Simulation summary

Q: What does MACE-MPA-0 (machine-learned potential) give for trigonal Ti3PO2 (P-3m1, #164) (remark: doubtful: it relaxed to a cell whose proportions differ from the given one's by over 8%)?
A: The ΔE_f is -1.95 eV/atom.

Task: estimate the LDA result for trigonal W2VSnS8 (P3m1, #156).
Answer: net magnetization 0.06 μ_B/atom

Task: estimate the OFR2 result for tetragonal CaRuCuSi2 (I-4m2, #119) (-1.5% biaxial strain parallel to (001)).
Answer: DOS within ~0.2 eV of E_F 0.538 states/eV per atom and half-trace of the in-plane stress tensor (compression negative) -2.384 GPa

Task: estimate the r2SCAN+D4 result for tetragonal Cu2CdO4 (I4_1/a, #88).
Answer: computed bandgap 0.53 eV

Q: What does BLYP give for tetragonal BaRu2SbP (I4mm, #107)?
A: The DOS within ~0.2 eV of E_F is 0.420 states/eV per atom.

Q: What does GGA-PBEsol give for hexagonal NpAlGa (P6/mmm, #191) (+1.2% biaxial strain parallel to (0001))?
A: The cell length a is 4.796 Å, the unit-cell edge length c is 10.99 Å, the ρ_calc is 10.13 g/cc, the average nearest-neighbour interatomic distance is 2.722 Å, the smallest first-neighbour distance of neptunium is 2.658 Å and the longest Np bond length in the first coordination shell is 3.123 Å.

Q: What does WC give for tetragonal Sr2Ca2Bi2Se (I4/mmm, #139)?
A: The conduction-band effective mass is 0.06 m_0.

Task: estimate the GAM result for tetragonal Cs2InF5 (P4/mmm, #123).
Answer: shear modulus (VRH average) 9.30 GPa, modulus of elasticity (Hill average) 23.93 GPa, single-crystal elastic constant C11 29.54 GPa, single-crystal elastic constant C12 3.74 GPa and single-crystal elastic constant C13 11.35 GPa

When LuIn3 (Pm-3m) is measured, the volume is 23.59 Å³/atom (diffraction).
Q: What does GGA-PBEsol give for cubic LuIn3 (Pm-3m, #221)?
A: The V/N is 23.1 Å³/atom.

Q: What does MACE-MPA-0 (machine-learned potential) give for monoclinic HfZr2VN4 (C2, #5)?
A: The shear modulus (VRH average) is 119.7 GPa, the modulus of elasticity (Hill average) is 308.0 GPa, the VRH Poisson's ratio is 0.287, the aggregate compressional wave velocity V_P is 6.864 km s⁻¹, the S-wave velocity of the polycrystalline material is 3.750 km s⁻¹ and the Debye temperature (elastic) is 553.0 K.

Q: What does PBEsol+DMFT give for tetragonal VAu (P4/mmm, #123)?
A: The maximum dynamically screened moment of a d shell in the paramagnetic state is 1.159 Bohr magnetons, the largest unscreened (instantaneous) d-shell local moment is 2.276 Bohr magnetons and the m*/m_band is 2.135.

Task: estimate the r²SCAN result for Ruddlesden–Popper Sr3Ru2O7 (I4/mmm, #139) (-1.6% biaxial strain parallel to (001)).
Answer: net magnetization 0.34 μ_B/atom

Task: estimate the HSE result for tetragonal K2MnBr4 (I4/mmm, #139) (remark: not the ground state).
Answer: single-crystal elastic constant C44 5.86 GPa, largest on-site spin moment 4.668 Bohr magnetons, VRH Poisson's ratio 0.308, aggregate compressional wave velocity V_P 3.029 km s⁻¹, S-wave velocity of the polycrystalline material 1.594 km s⁻¹ and Debye temperature (elastic) 164.2 K

Q: What does r²SCAN give for cubic CaIn (Pm-3m, #221) (at the lattice parameters of CaLi)?
A: The computed bandgap is 0.00 eV.

Task: estimate the GGA-PBEsol result for rhombohedral MgCd4Se2Te3 (R3m, #160).
Answer: conduction-band effective mass 0.07 m_0

Q: What does HSE give for cubic Cs2SiH6 (Fm-3m, #225)?
A: The V/N is 17.3 Å³/atom.